MoWN2 (P3m1)
functional: PBEsol
volume: 10.0 Å³/atom

alpha-Ga2O3 (R-3c), -1% biaxial strain in the (0001) plane
functional: GFN1-xTB (tight binding)
volume: 10.3 Å³/atom
measured: unstrained Ga2O3 (C2/m): volume 10.44 Å³/atom (273 K, diffraction)

NbMo2N3 (P-6m2)
functional: PBEsol
volume: 10.1 Å³/atom

GaAlBN3 (Cm), at 16 GPa
functional: r²SCAN+D3(BJ)
volume: 8.6 Å³/atom

SrPbHf2O6 (P4/mmm)
functional: PBEsol
volume: 13.8 Å³/atom

Sn2SiS4 (P21/c), +4.5% uniaxial strain along [010]
functional: rev-vdW-DF2
volume: 24.6 Å³/atom

LaYAl2O6 (Fm-3m)
functional: PBE
volume: 10.7 Å³/atom

rutile FeF2
functional: PBE
volume: 12.5 Å³/atom
measured: volume 12.16 Å³/atom (diffraction)

fluorite-type CoSi2 (Fm-3m), at 15 GPa
functional: PET-OMat-S (machine-learned potential)
volume: 11.9 Å³/atom
measured: CoSi2 (Fm-3m) at ambient pressure: volume 12.87 Å³/atom (diffraction)

brannerite-type ZnV2O6 (C2/m), at 2 GPa
functional: r²SCAN
volume: 10.7 Å³/atom
measured: ZnV2O6 (C2) at ambient pressure: volume 11.07 Å³/atom (diffraction)

Al6ScInN8 (R-3m), -1% biaxial strain in the (0001) plane
functional: PBE
volume: 9.2 Å³/atom

KBiTi2O6 (Pmm2)
functional: PBE
volume: 14.0 Å³/atom

Bi2TiAlO6 (P4/mmm)
functional: SevenNet-l3i5 (machine-learned potential)
volume: 11.7 Å³/atom

Fe3AuNi8 (Pmmm)
functional: PBEsol
volume: 11.2 Å³/atom

Ta3CN2 (Amm2), -3.6% biaxial strain in the (001) plane
functional: PBEsol
volume: 11.0 Å³/atom

Pb2ZrTaO6 (P4/mmm)
functional: PBEsol
volume: 13.7 Å³/atom